| Crystal | Space group | System | Method | Remark | Average volume per atom [Å³ per atom] | expt. |
|---|---|---|---|---|---|---|
| TiTa2NbO8 | Immm | at 4 GPa | DFT (r2SCAN) | - | 11.3 | - |
| K2SeBr6 | Fm-3m | at 1 GPa | PBE+D3 | - | 30.8 | K2SeBr6 (Fm-3m) at ambient pressure: volume 30.91 Å³/atom (diffraction) |
| Cu$_3$AgO$_8$ | #38 | - | MACE-MPA-0 (machine-learned potential) | doubtful: it relaxed to a cell whose proportions differ from the given one's by over 8% | 13.1 | - |
| NiPtFe$_2$ | #47 | - | DFT (LDA) | - | 11.8 | - |
| BeCu$_2$Ni | #123 | - | MACE-MPA-0 (machine-learned potential) | - | 10.7 | - |
| Rb2CdHfS4 | P-6m2 | - | PET-OMat-S (machine-learned potential) | - | 32.3 | - |
| Na$_4$TeO$_5$ | #2 | +2.4% (001) biaxial strain | MACE-MPA-0 (machine-learned potential) | - | 13.5 | unstrained Na4TeO5 (P-1): volume 11.88 Å³/atom (diffraction) |
| Zn$_3$MgO$_4$ | #156 | -1% (11$\bar{2}$0) biaxial strain | MACE-MPA-0 (machine-learned potential) | - | 12.2 | - |
| NiMnP | #189 | - | DFT (PBEsol) | - | 10.9 | - |
| TiY$_2$O$_5$ | #63 | - | MACE-MPA-0 (machine-learned potential) | - | 14.9 | - |
| GaZn$_3$Ni$_3$As | #38 | - | DFT (PBEsol) | - | 12.6 | - |
| PtCoNi2Ge2Si2 | Pm | -0.5% biaxial strain in the (010) plane | DFT (PBEsol) | - | 13.1 | - |